SiHIF₂ (space group P2₁) by r²SCAN+D4 => mean atomic volume 21 Å3/atom
SrPb₂PF₁₁ (space group P1) by r²SCAN+rVV10 => mean atomic volume 14 Å3/atom
TlSbS₂ (space group P1̄), without spin polarization by r²SCAN+rVV10 => mean atomic volume 27 Å3/atom
Co₃Zr₂Si (space group R3̄m) by r²SCAN => mean atomic volume 14 Å3/atom
OsK₂I₆ (space group P2₁/c) by r²SCAN+rVV10 => mean atomic volume 37 Å3/atom
RhSmLi₆ (space group P4mm) by r²SCAN => mean atomic volume 21 Å3/atom
KSbSe₂ (space group P1̄) by r²SCAN+rVV10 => mean atomic volume 30 Å3/atom; vs expt.: volume 30.48 Å³/atom (diffraction)
YOs3Si2 (space group P6/mmm) by GGA-PBE => mean atomic volume 16 Å3/atom
IrCu3Al4 (space group P4/mmm) by r²SCAN => mean atomic volume 13 Å3/atom
Ni₃RbO₆ (space group C2/m) by r²SCAN+rVV10 => mean atomic volume 14 Å3/atom
MnWB (space group Pnma) by r²SCAN => mean atomic volume 11 Å3/atom
Bi₃Na₃O₈ (space group C2/m) by r²SCAN => mean atomic volume 16 Å3/atom
Li2MgTiO4 (space group Aem2) by r²SCAN => mean atomic volume 9 Å3/atom
AlCuLi₄S₄ (space group P2₁) by GGA-PBE => mean atomic volume 17 Å3/atom
PbPt₃Cs (space group P3̄m1), without spin polarization by r²SCAN => mean atomic volume 35 Å3/atom
Cs3Sb (space group Pm-3m) by GGA-PBE => mean atomic volume 110 Å3/atom
SnPt₂Y (space group P6₃/mmc) by r²SCAN => mean atomic volume 20 Å3/atom
Zn₂AuLa₂Si (space group P6̄m2) by r²SCAN => mean atomic volume 23 Å3/atom
SnGaNiMn₂ (space group P6̄m2) by r²SCAN => mean atomic volume 16 Å3/atom
PdMnTl₂F₆ (space group P4/mmm) by r²SCAN+U => mean atomic volume 16 Å3/atom
CoSr₂H₅ (space group I4mm) by r²SCAN+rVV10 => mean atomic volume 13 Å3/atom
TiMnSm₂O₆ (space group P2₁/c) by HSE06 => mean atomic volume 12 Å3/atom; vs expt.: volume 12.14 Å³/atom (diffraction)
WCl3 (space group R-3c) by r²SCAN+U => mean atomic volume 23 Å3/atom
BeRe₆B₂ (space group I4/mcm) by r²SCAN => mean atomic volume 12 Å3/atom
Ga₃ZnZr₆ (space group Amm2) by r²SCAN => mean atomic volume 20 Å3/atom
ZrNaKF₆ (space group P312) by GGA-PBE => mean atomic volume 17 Å3/atom
InBiCs₂I₆ (space group Fm3̄m) by r²SCAN => mean atomic volume 50 Å3/atom
CoLi₂Cl₄ (space group Cmmm) by r²SCAN+U+rVV10 => mean atomic volume 19 Å3/atom
BiBO₃ (space group R32) by r²SCAN+rVV10 => mean atomic volume 13 Å3/atom; vs expt.: BiBO3 (P21/c): volume 13.07 Å³/atom (diffraction)
RbFePtF6 (space group F-43m) by r²SCAN+U => mean atomic volume 16 Å3/atom
RuFeO₄ (space group Cmmm) by r²SCAN+U => mean atomic volume 10 Å3/atom
PtCaB (space group P2₁3) by GGA-PBE => mean atomic volume 17 Å3/atom